Computed values

compound & symmetry & case & theory & result & measured \\
\hline
InGa2P2As & I-4m2 & - & DFT (LDA) & calculated smallest direct gap 0.527 eV & - \\
rubidium potassium cadmium arsenide RbKCd$_{2}$As$_{2}$ & P-3m1 & on the lattice of RbKCd2P2 & DFT (r2SCAN) & calculated smallest direct gap 0.410 eV & - \\
cubic boron monoarsenide & - & +2% uniaxial strain along [001], other dimensions held & evGW0@r2SCAN & calculated smallest direct gap 4.187 eV & unstrained BAs (F-43m): smallest direct gap = 4.12 eV (298 K, ellipsometry) \\
BaSnO$_{3}$ (barium tin oxide) & R-3c & on the lattice of PbSnO3 & hybrid DFT (HSE06) & calculated smallest direct gap 3.186 eV & unstrained BaSnO3 (Pm-3m): smallest direct gap = 3.5 eV (single crystal, onset of direct absorption, approximate, ellipsometry) \\
LuBS$_{3}$ & C2/m & on the lattice of LaBS3 & B3LYP+SOC & calculated smallest direct gap 3.496 eV & - \\
cesium indium telluride CsInTe$_{2}$ & I-4m2 & - & hybrid DFT (HSE06) & calculated smallest direct gap 1.497 eV & - \\
InGa$_{2}$Al$_{3}$As$_{4}$Sb$_{2}$ & Cm & -3% uniaxial strain along [100] & DFT (r2SCAN) & calculated smallest direct gap 0.484 eV & - \\
HfSiGe$_{2}$O$_{8}$ & Cmmm & on the lattice of HfTiGe2O8 & hybrid DFT (HSE06) & calculated smallest direct gap 3.575 eV & - \\
calcium tin selenide CaSn$_{2}$Se$_{3}$ & Immm & +0.75% shear strain between [001] and [010] & DFT (PBEsol) & calculated smallest direct gap 0.554 eV & - \\
CdHgZn2S4 & P3m1 & - & DFT (PBEsol) & calculated smallest direct gap 0.685 eV & - \\
Cs4Li4Te3S & I4mm & - & DFT (PBEsol) & calculated smallest direct gap 2.253 eV & - \\
strontium lead selenide Sr$_{3}$PbSe$_{4}$ & P4/mmm & +1% biaxial strain in the (001) plane & hybrid DFT (HSE06) & calculated smallest direct gap 1.834 eV & - \\
indium aluminum phosphide InAlP$_{2}$ & P-4m2 & +3% biaxial strain in the (001) plane, other dimensions held & DFT (PBEsol) & calculated smallest direct gap 1.342 eV & Al0.5In0.5P (alloy, F-43m): smallest direct gap = 2.61 eV (film, 6e+17 carriers per cm³, p-type cladding layer in laser structure, photoreflectance) \\
Cd$_{2}$Be$_{4}$S$_{5}$Se & R3m & - & hybrid DFT (HSE06) & calculated smallest direct gap 2.925 eV & - \\
LuTaO4 & P2/c & - & hybrid DFT (HSE06) & calculated smallest direct gap 6.198 eV & - \\
zincblende magnesium selenide & - & +0.8% biaxial strain in the (001) plane & vdW-DF-C09 & calculated smallest direct gap 2.687 eV & unstrained MgSe (zinc blende, F-43m): band gap = 4.05 eV (300 K) \\
sodium thallium bromide Na$_{2}$Tl$_{3}$Br$_{5}$ & C2/m & - & GW (G₀W₀@r2SCAN) & calculated smallest direct gap 4.427 eV & - \\
Cu2ZnSnS4 & I-4 & +2.4% biaxial strain in the (001) plane & HISS & calculated smallest direct gap 2.014 eV; energy relative to the unstrained cell 5.934 meV/atom; mean in-plane stress, positive in tension 1.944 GPa & - \\
magnesium zinc oxide MgZn$_{2}$O$_{3}$ & I-4m2 & - & DFT (LDA) & calculated smallest direct gap 1.419 eV & MgZn2O3 (alloy, P63mc): band gap = 3.99 eV (film, optical transmission) \\
Cs$_{2}$SrI$_{3}$Cl & Immm & on the lattice of Cs2CaI3Cl & DFT (r2SCAN) & calculated smallest direct gap 4.757 eV & - \\
Ga$_{2}$AsSb & P-4m2 & +2.25% biaxial strain in the (001) plane, other dimensions held & B1WC & calculated smallest direct gap 0.409 eV & unstrained GaAs0.5Sb0.5 (alloy, F-43m): band gap = 0.81 eV \\
gallium aluminum nitride GaAlN$_{2}$ & R-3m & - & CAM-B3LYP & calculated smallest direct gap 7.342 eV & - \\
chalcopyrite CuGaTe2 & I-42d & +3% uniaxial strain along [110] & DD-PBE0 & calculated smallest direct gap 0.788 eV & unstrained CuGaTe2 (chalcopyrite, I-42d): band gap = 1.24 eV (direct) \\
barium strontium sulfide BaSr$_{3}$S$_{4}$ & P4/mmm & - & RS-DDH & calculated smallest direct gap 3.734 eV & - \\